- ordered CdS<sub>0.75</sub>Te<sub>0.25</sub> (R-3m): DFT-LDA density of states within about 0.2 eV of the Fermi level 0.167 states/eV per atom
- ordered Zn<sub>0.5</sub>Cd<sub>0.5</sub>O (P4/mmm): RPBE (remark: doubtful) density of states within about 0.2 eV of the Fermi level 0.034 states/eV per atom
- Ta2HfW2C5 (C2/m): DFT-LDA density of states within about 0.2 eV of the Fermi level 0.324 states/eV per atom
- Hf1 Re1 S2 Se2 (P-6m2), +2.4% (0001) biaxial strain: GGA-PBE density of states within about 0.2 eV of the Fermi level 0.393 states/eV per atom
- I1 Na1 Pb2 Se6 (Fm-3m): GGA-PBE density of states within about 0.2 eV of the Fermi level 0.742 states/eV per atom
- Ge4 Mo1 Ni1 (R-3m): LAK density of states within about 0.2 eV of the Fermi level 0.352 states/eV per atom
- C4 Ta1 V2 W1 (C2/m): GGA-PBEsol density of states within about 0.2 eV of the Fermi level 0.437 states/eV per atom
- C2 Nb1 V1 (P-6m2): GGA-PBEsol density of states within about 0.2 eV of the Fermi level 0.273 states/eV per atom
- Co1 Cu1 O6 Sr2 (P4/mmm): GGA-PBE density of states within about 0.2 eV of the Fermi level 0.623 states/eV per atom, spin polarisation near the Fermi level -61.06 %, largest spin moment on one atom 1.897 μB
- Hf1 Mo1 N2 (P-6m2): r²SCAN density of states within about 0.2 eV of the Fermi level 0.548 states/eV per atom
- rocksalt HfN (Fm-3m): GGA-PBEsol density of states within about 0.2 eV of the Fermi level 0.299 states/eV per atom, mean Fermi velocity 10.98 10⁵ m/s, shear modulus (Hill average) 173.0 GPa, elastic constant C12 112.9 GPa, elastic constant C44 127.0 GPa, transverse speed of sound in a polycrystal 3.500 km/s; vs experimental value: shear modulus = 202 GPa (cubic), C12 = 119 GPa (rock salt), C44 = 150 GPa (295 K, neutron scattering)
- Bi2RuFeO6 (R3): r²SCAN (remark: doubtful: the average over energy may be far from the value at the Fermi level itself, and can even change the other way) density of states within about 0.2 eV of the Fermi level 0.593 states/eV per atom, spin polarisation near the Fermi level 0.83 %